DFT results

SrIr2GaSi (space group P4/nmm) / DFT-r2SCAN / formation enthalpy: -0.83 eV atom⁻¹
NH4ScCl4 (space group I41/a) / DFT-r2SCAN / net spin moment: 0.00 μB per atom
RbSb (space group P212121) / DFT-r2SCAN / atomic volume: 43.4 Å^3/atom [measured: volume = 42.17 Å³/atom (diffraction)]
Zn3Al2Te6 (space group R3) / DFT-r2SCAN / mass density: 5.04 g/cm^3 / E_compound − E_competing phases: 17 meV atom⁻¹ / cohesion energy: 2.84 eV atom⁻¹
Li2CaBr4 (space group Cmmm), temperature: 300 / Boltzmann equation in r2SCAN / mean relative phonon linewidth at room temperature (BTE, r2SCAN): 68.73 %
Y2NiZnSi2 (space group Pmm2) / DFT-r2SCAN / formation enthalpy: -0.78 eV atom⁻¹
B2 YbCd / Ziman's formula (on r2SCAN's electron-phonon coupling, with PBEsol's spin-orbit correction) / temperature coefficient of the phonon-limited resistivity at room temperature (r2SCAN, with any spin-orbit correction): 0.341 % per K
CuGaSeS (space group I212121) / Boltzmann equation in the hybrid HSE06 / ratio of coherences' conductivity κC to total lattice thermal conductivity at room temperature (Boltzmann equation, HSE06): 2.00 % / lattice thermal conductivity anisotropy ratio κ_max/κ_min at room temperature (BTE, HSE06): 1.08 / lattice contribution to the thermal conductivity at room temperature, minimized over direction (Boltzmann equation, HSE06 hybrid functional): 6.32 W/m·K / average phonon broadening relative to mode frequency at room temperature from the BTE with the HSE06 hybrid functional: 2.90 % / κl,avg (HSE06, T = 300 K): 6.6 W/m·K